DFT results

K2Mg2PAs (space group P4mm) | PET-MAD-S 1.6 (machine-learned potential) | softest optical mode frequency at q = 0 (negative if unstable) 101.2 1/cm | κ_l,avg (300 K) 4.031 W m-1 K-1 | κ_L perpendicular to c at 300 K 5.143 W m-1 K-1 | c-axis component of the lattice thermal conductivity tensor at 300 K 1.806 W m-1 K-1 | orientation-averaged phonon thermal conductivity at 300 K for isotopically pure material 4.089 W m-1 K-1
rhombohedral CsPbBr3 (space group R-3c, #167) | DFT-r2SCAN | cell volume per atom 41.0 Å³ per atom; vs experiment: CsPbBr3 (Pnma): volume = 39.83 Å³/atom (diffraction)
rhombohedral MgAcSiBr (space group R-3m, #166), on the lattice of MgAcGeBr | SevenNet-0+D3(BJ) (machine-learned potential) (remark: without LO-TO splitting) | highest phonon wavenumber at q = 0 (without LO–TO splitting) 279 1/cm
B2 NiAl, +1% uniaxial strain along [110] | DFT-r2SCAN | cell volume per atom 11.8 Å³ per atom; vs experiment: unstrained NiAl (Pm-3m): volume = 11.96 Å³/atom (diffraction)
monoclinic Na3Bi2SbTe6 (space group C2/m, #12) | r2SCAN+D3(BJ) (remark: doubtful: it includes the strain energy of another functional's geometry) | ΔH_mix relative to NaBiTe2 (R-3m) and NaSbTe2 (R-3m) 0.791 meV per atom
KY2F7 (space group Cmmm), on the lattice of KSc2F7 | DFT-HSE06 | calculated band gap E_g 8.47 eV
tetragonal PdCo8 (space group I4/mmm, #139), +3% biaxial strain in the (001) plane, other dimensions held | DFT-r2SCAN | average nearest-neighbor distance 2.506 Å | smallest first-neighbour distance of palladium 2.605 Å | longest Pd bond length in the first coordination shell 2.640 Å
monoclinic ordered Hf0.5Zr0.5SeTe (space group C2/m, #12) | r2SCAN+D3(BJ) | smallest first-neighbour distance of hafnium 2.668 Å | longest Hf bond length in the first coordination shell 2.870 Å